Computed values

r²SCAN+rVV10 predicts that Sb$_{2}$Se$_{5}$Sr$_{2}$ (Ima2) has a mean atoms-in-molecules (AIM) charge on Sr of 1.54 e, a mean atoms-in-molecules (AIM) charge on Sb of 0.97 e and a mean atoms-in-molecules (AIM) charge on Se of -1.00 e.
r²SCAN gives GeSiTi (C2/c) a C46 of 0.5 GPa.
r²SCAN+rVV10 gives I$_{3}$PZn$_{3}$ (Pm) a per-atom electron population of the occupied Zn(3d) states of 10, a centroid of the occupied Zn 3d PDOS (E$_{VBM}$ = 0) of -6.49 eV, a per-atom electron population of the occupied P(3p) states of 4.7, a centroid of the occupied P 3p PDOS (E$_{VBM}$ = 0) of -1.85 eV, a per-atom electron population of the occupied I(5p) states of 5.5 and a centroid of the occupied I 5p PDOS (E$_{VBM}$ = 0) of -2.36 eV.
r²SCAN+U gives FeNpO$_{6}$Ti (P4$_{2}$nm) an effective mass of conduction electrons within the a–b plane of 5.0 m₀ and an electron effective mass along [001] of 6.2 m₀.
HSE predicts that rubidium iron molybdate (RbFeMo$_{2}$O$_{8}$) (P$\bar{3}$) has a largest absolute integrated magnetization in any Fe atomic sphere of 4.08 μB. In the lab, it shows an ordered moment of 3.9 μB (for Fe).
r²SCAN predicts that Am$_{2}$Cs$_{2}$KO$_{14}$Si$_{4}$ (Cmmm) has a net magnetic moment μ of 0.39 μB per atom.
r²SCAN+rVV10 gives K$_{3}$STaTe$_{3}$ (R3m) a formation energy from the elements of -1.07 eV per atom.
r²SCAN predicts that Cu$_{3}$IrMg$_{2}$ (R$\bar{3}$m) has an Ir-5d N(E$_{F}$) per eV per Ir atom of 0.50 and a Cu-3d N(E$_{F}$) per eV per Cu atom of 0.14.
r²SCAN+U predicts that AgFeLaMgO$_{6}$ (Pc) has a Fe–O nearest-neighbor distance of 1.81 Å, an Ag–O nearest-neighbor distance of 1.97 Å, a Mg–O nearest-neighbor distance of 2.07 Å and a La–O nearest-neighbor distance of 2.32 Å.
r²SCAN+rVV10 gives Br$_{3}$Cs$_{2}$O$_{2}$Rb$_{5}$ (I4/mmm) an effective mass of conduction electrons within the a–b plane of 0.38 m₀ and an electron effective mass along [001] of 0.42 m₀.
r²SCAN predicts that K$_{2}$O$_{12}$ScTe$_{3}$ (R$\bar{3}$m) has a per-atom electron population of the occupied Te(5p) states of 1.2, an occupied Te 5p band center relative to the Fermi level of -5.57 eV, a per-atom electron population of the occupied O(2p) states of 5.0 and an occupied O 2p band center relative to the Fermi level of -2.25 eV.
r²SCAN gives W2AlB2 (P4/mbm) a L* of 72, a CIE a* of 3, a CIELAB b* (+ yellow, − blue) of -2 and a chroma C* of 4.